## perovskite magnesium metagermanate (001), d_slab = 9.9 Å
PBEsol results
E_vac − E_VBM: 6.81 eV

## lithium zinc germanate (Li2ZnGeO4) [C2/m, #12], (010) surface plane, d_slab = 7.3 Å
HSE06@PBE results
theoretical lowest direct band-gap energy E_dir: 4.084 eV

## TiS2 [P63/mmc], sheet, 2 layers
rev-vdW-DF2 results
average nearest-neighbor distance ⟨dNN⟩: 2.441 Å
height difference Δz between the highest and lowest atoms: 9.089 Å
mean interlayer distance: 6.072 Å

## c-boron arsenide (110), d_slab = 10.2 Å
HSE06 results
theoretical lowest direct band-gap energy E_dir: 2.411 eV
lab value: bulk BAs (zinc blende, F-43m): smallest direct gap = 4.12 eV (300 K, spectroscopic ellipsometry)

## BiSb5Te9 [P1, #1], neutral point defect Va_Te (site 4 of 9), 30 atoms per supercell, pure elements as reference
optB86b-vdW results
remark: doubtful: it includes the strain energy of another functional's geometry
defect formation enthalpy ΔHf: 1.47 eV

## Ba2CuO2Te [P4/mmm], neutral Te vacancy, 24-atom cell
PBE results
average outward displacement of the defect's nearest neighbors: 0.002 Å
largest displacement of a host atom: 0.104 Å

## α-NaVO3 [C2/c], (001) surface, 8.3 Å film
PBEsol results
CBM depth below vacuum: 3.96 eV

## diamond (carbon), neutral point defect Va_C, 54 atoms per supercell, pure elements as reference
r2SCAN results
defect formation enthalpy ΔHf: 6.44 eV
lab value: C (graphite, P63/mmc): vacancy formation energy = 7 eV (for C)

## A7 antimony (0001), d_slab = 7.4 Å
PBE results
surface energy γ: 0.15 J/m^2

## Ta3Nb3Sn2 [Pmm2, #25]
PET-MAD-S 1.6 (machine-learned potential) results
formation energy per atom: -0.15 eV/atom

## CdHg3Te4 [P-43m, #215], point defect As_Te, dopant: As, 12.5%
PBE results
unit-cell edge length a: 6.579 Å
mean distance between the dopant and its 4 nearest neighbours: 2.629 Å
ΔV/V (per-atom volumes): -3.107 %

## HfZrTiN3 [Imm2], (010) surface, 8.9 Å film
PBEsol results
surface energy γ: 1.62 J/m^2

## WVO4 (010) [Cmmm, #65], d_slab = 3.4 Å
PBE results
workfunction: 4.84 eV

## CrSi2 [P6422], (0001) surface, 10.5 Å film
HSE06 results
theoretical lowest direct band-gap energy E_dir: 0.538 eV
lab value: bulk CrSi2 (P6222): smallest direct gap = 0.67 eV (optical absorption)

## Al4P3As (010) [Cm, #8], d_slab = 3.9 Å
PBEsol results
E_vac − E_VBM: 5.94 eV

## titania-II (001) [Pbcn, #60], d_slab = 7.3 Å
LDA results
remark: doubtful: it includes the strain energy of another functional's geometry
surface energy γ: 1.56 J/m^2
lab value: TiO2 (rutile, P42/mnm): mean surface energy = 2.2 J/m² (anhydrous surface)